Calculated properties

compound; space group; system; functional; remark; result; experimental value
cubic ScCoTe (110); F4̄3m; d_slab = 4.3 Å; PBE; -; ionization potential (IP) 3.47 eV; -
monoclinic Zr₃Ge₃N₈; C2; Al dopant on a Ge site (AlGe) (site 2 of 2), substituted fraction x = 1/6; r²SCAN; -; "lattice parameter along the a axis 9.705 Å; length of lattice vector b 7.506 Å; c 6.759 Å; mean dopant-site bond length (CN = 4) 1.952 Å; relative variation of the volume per atom 0.315 %"; -
orthorhombic PdSn; -; -; PET-OMat-S (machine-learned potential); -; cell volume per atom 19.9 Å³/atom; volume = 18.74 Å³/atom (diffraction)
orthorhombic Ge₃Si (010); Imm2; hydrogen-terminated film, 13.1 Å thick; HSE06@PBE; -; ionization potential (IP) 4.52 eV; -
Ta3Nb2VN6; P-6; -; vdW-DF-cx; doubtful: it includes the strain energy of another functional's geometry; enthalpy of mixing ΔH_mix from the P6̄ end members TaNbN₂ and TaVN₂ 10.44 meV per atom; -
SmOCl; P4/nmm; -; PBE+U; -; maximum site-projected spin moment 4.904 μB; -
rhombohedral boron subarsenide (B₆As); R3̄m; -; HSE06; -; computed band-gap energy 3.44 eV; band gap = 3.37 eV (294 K, photoluminescence)
SnSiO4; P-421m; (100) surface, 6.7 Å film; PBE; -; EA 5.62 eV; -
zinc-blende InSb; F-43m; (110) surface, 13.8 Å film; SevenNet-l3i5 (machine-learned potential); -; surface formation energy 0.28 J/m2; -
trigonal MgCdSe₂ (112̄0); P3m1; d_slab = 4.3 Å; PBEsol; -; EA 3.51 eV; -
SnSiC2; P3m1; neutral C vacancy (site 4 of 6), 36-atom cell, from the pure elements; PBE+D3(BJ); doubtful: it includes the strain energy of another functional's geometry; formation energy E_f -0.08 eV; -
sudburyite (palladium antimonide); -; -; PBEsol; -; N(E) within ~0.4 eV of EF 0.468 states/eV per atom; -
trigonal W₃MoS₆Se₂; P3m1; neutral W vacancy (VW) (site 2 of 3), supercell size: 36 atoms, reference: pure elements; PBE+D3(BJ); doubtful; formation energy E_f 5.29 eV; -
TiO2-II; Pbcn; -; HSE06; -; computed band-gap energy 4.13 eV; TiO2 (Pbcn): optical gap = 3.18 eV (nanostructure, roughly, taken as an indirect gap, at an unstated temperature, by EELS and diffuse reflectance, on a nanocrystalline powder)
monoclinic WMo₃STe₇; Pm; neutral Te vacancy (VTe) (site 4 of 7), supercell size: 48 atoms, reference: pure elements; PBE+D3(BJ); -; formation energy E_f 2.85 eV; -
rhombohedral Cd₂NF (112̄0); R3̄m; d_slab = 3.5 Å; PET-OMat-S (machine-learned potential); -; surface formation energy 0.68 J/m2; -
hexagonal HfMoN₂ (112̄0); P6̄m2; d_slab = 8.8 Å; PBEsol; -; "⟨dNN⟩ 2.106 Å; geometric slab thickness excluding atomic radii 7.499 Å; minimum atomic pair distance r_min 2.001 Å"; -
rhombohedral Al₄P₂AsSb (112̄0); R3m; d_slab = 6.1 Å; PBE; -; EA 5.03 eV; -
In2SeS; P63mc; sheet, 3 layers; PBE+D3(BJ); doubtful; EA 4.55 eV; -
rhombohedral ReSTe; R3m; -; LDA; -; "N(E) within ~0.2 eV of EF 0.803 states/eV per atom; mean magnitude of the group velocity on the Fermi surface 2.966 10⁵ m/s"; -
SnSSe; P1; -; LDA; -; "computed maximum gap around the Fermi energy 0.612 eV; computed E_LUMO − E_HOMO 0.612 eV"; SnSSe (alloy, P-3m1): band gap = 1.59 eV (nanostructure, diffuse reflectance)
TiSnS3Se; P3m1; Bi substituting for Sn, 1 in 4; PBE+rVV10L; doubtful: it includes the strain energy of another functional's geometry; substitutional energy 1.27 eV; -
CsHgF3; P4/mmm; neutral Cs vacancy, under -1.2% of biaxial strain in the (001) plane, 30-atom cell, from the pure elements; PBEsol; -; formation energy E_f 4.95 eV; -
monoclinic TiPtSe₂Te₂; Pm; -; rev-vdW-DF2; -; formation energy per atom -0.60 eV/atom; -